First-principles data

Calculations on Mo₈SrKO₁₂ (P4/m, tetragonal) with r2SCAN meta-GGA yield a formation energy per atom of -2.00 eV atom⁻¹.
In experiments on LiMnO2 (Pmmn), the formation enthalpy is -839.4 kJ/mol, or -2.175 eV/atom (powder, 300 K). Calculations on LiMnO2 (Pnma) with r²SCAN+U+rVV10 yield a formation energy per atom of -2.16 eV atom⁻¹.
With r²SCAN+U, we obtain for GaCeCs₂I₆ (Fm-3m, cubic) (remark: the magnetic order is undecided) a maximum local moment m_max of 1.03 Bohr magnetons, a volume magnetization μ0M of 0.02 T and an energy change from FM to the most stable non-FM ordering of 0.0 meV per magnetic atom.
With HSE06 hybrid DFT, we obtain for LaAcH2Cl4 (Pm) a calculated bandgap energy of 5.76 eV.
With r²SCAN+D4, we obtain for (CHNCl₂)(Cl₂) (P-1, triclinic) a volumetric mass density of 1.96 g cm⁻³.
Calculations on AlBeP₂ (I-42d, tetragonal) with r2SCAN meta-GGA yield a total magnetic moment per atom of 0.00 Bohr magnetons per atom.
With DFT (PBE), we obtain for Na₂Cs₄Se₃ (Cmcm, orthorhombic) a volumetric mass density of 3.42 g cm⁻³, an energy above the lowest-energy combination of other phases of 87 meV atom⁻¹ and an E_coh per atom of 2.45 eV atom⁻¹.
Calculations on ScBe₂F₇ (C2/m, monoclinic) with r2SCAN meta-GGA yield a volume per atom of 16.8 Å^3/atom.
Calculations on HfLi₂Cs₂Te₄ (C222, orthorhombic) (gap: HSE06, wavelength: 589, thickness: 500) with r²SCAN+rVV10 with independent particles and HSE06's gap yield an electronic contribution to the relative permittivity at the independent-particle level of 4.96.
With r2SCAN meta-GGA, we obtain for stannite Cu2HgSnSe4 (I-42m) a total magnetic moment per atom of 0.00 Bohr magnetons per atom.
Calculations on O1-CoO2 (P-3m1) (double counting: following, kelvin: 600) with PBEsol+DMFT at 600 K, paramagnetic yield a DMFT band gap in the paramagnetic phase of 0.0 eV, an effective mass enhancement from dynamical mean-field theory of 2.0, a DMFT Sommerfeld coefficient per mole of formula units of 19.9 mJ/(mol K²), a largest long-time local moment (z component, paramagnetic DMFT) of 0.7 Bohr magnetons and a highest DMFT-calculated instantaneous local moment along the quantization axis of 1.57 Bohr magnetons.
Calculations on SnMnLaH (P4/nmm, tetragonal) with r²SCAN+rVV10 yield a total magnetic moment per atom of 0.00 Bohr magnetons per atom.
Calculations on ZrTiCr4 (P63mc) with r2SCAN meta-GGA yield a total magnetic moment per atom of 0.00 Bohr magnetons per atom.
Experiment gives AlAgS2 (P3m1) a volume of 18.14 Å³/atom (diffraction). With r2SCAN meta-GGA, we obtain for AlAgS₂ (P3m1, trigonal) a volume per atom of 18.4 Å^3/atom.
Calculations on SnCuCa (Imm2, orthorhombic) with r2SCAN meta-GGA yield a total magnetic moment per atom of 0.00 Bohr magnetons per atom.
Experimentally, ZrSiTe (P4/nmm) has a bulk modulus of 40.9 GPa (single crystal, high-pressure single-crystal X-ray diffraction). Calculations on ZrSiTe (P4/nmm, tetragonal) with DFT (PBE) yield a bulk modulus B0 of 31 GPa.
With DFT (PBE), we obtain for AgBrCl₄ (C2/c, monoclinic) a volume per atom of 31.1 Å^3/atom.
Calculations on CoMn2F6 (P-31m) (element: Mn) with r²SCAN+U+V yield an average Hubbard interaction ⟨U⟩ by the linear-response (LR) method at the r2SCAN level of 4.49 eV and a metal–ligand ⟨V⟩ (LR, r2SCAN) of 0.98 eV.
Calculations on Ba₃La₂Al₂O₁₁ (I4mm, tetragonal) with HSE06 hybrid DFT yield a calculated bandgap energy of 2.63 eV.
With r²SCANh, we obtain for YCa₂H₇ (P-3m1, trigonal) a formation energy per atom of -0.59 eV atom⁻¹.
Calculations on Tl₂O₃ (C2/m, monoclinic) with r2SCAN meta-GGA yield a total magnetic moment per atom of 0.00 Bohr magnetons per atom.
Experimentally, AuCl3 (P21/c) has a density of 4.7 g/cm³. With r²SCAN+rVV10, we obtain for AuCl₃ (P2₁/c, monoclinic) a volumetric mass density of 4.91 g cm⁻³, an energy above the lowest-energy combination of other phases of -87 meV atom⁻¹ and an E_coh per atom of 2.39 eV atom⁻¹.
Calculations on Sc₂EuCaO₅ (Cmcm, orthorhombic) with r2SCAN meta-GGA yield a formation energy per atom of -3.52 eV atom⁻¹.
With DFT (PBEsol), we obtain for IrOsCo (P3m1, trigonal) a total magnetic moment per atom of 0.03 Bohr magnetons per atom.
Calculations on Al₂Ru₆Ca₃Ge₄ (I4/mmm, tetragonal) with r2SCAN meta-GGA yield a total magnetic moment per atom of 0.00 Bohr magnetons per atom.
With r2SCAN meta-GGA, we obtain for VTaSi (P-62m, hexagonal) a modulus of rigidity of 127 GPa and an E-modulus of 316 GPa.
With DD-r²SCANH with spin-orbit coupling, we obtain for Rb₃AsSe₄ (Pnma, orthorhombic) a calculated bandgap energy of 3.10 eV.
With r2SCAN meta-GGA, we obtain for KAu4Sn2 (I-4c2) a volumetric mass density of 10.68 g cm⁻³, an energy above the lowest-energy combination of other phases of 23 meV atom⁻¹, an E_coh per atom of 3.24 eV atom⁻¹ and an electronic density of states at the Fermi level N(EF) of 0.30 per eV per atom.
With r2SCAN meta-GGA, we obtain for NiW₄B₄H (Immm, orthorhombic) a modulus of rigidity of 175 GPa and an E-modulus of 447 GPa.
Calculations on RuP₃ (P-1, triclinic) with the learned potential PET-MAD, at its own relaxed structure and not DFT's yield a volume after relaxation with a machine learning potential of 15.91 Å^3/atom, a ML-potential energy of formation for structures optimised with the same potential of -0.539 eV atom⁻¹ and a MLIP energy above competing phases (MLIP-relaxed structures) of 60 meV atom⁻¹.
Calculations on BeEuCaO₃ (C2/m, monoclinic) with r2SCAN meta-GGA (remark: the magnetic order is undecided) yield a maximum local moment m_max of 6.78 Bohr magnetons, a volume magnetization μ0M of 1.04 T and an energy change from FM to the most stable non-FM ordering of 1 meV per magnetic atom.
With r2SCAN meta-GGA, we obtain for NaLu2RuO6 (P21/c) a formation energy per atom of -2.61 eV atom⁻¹.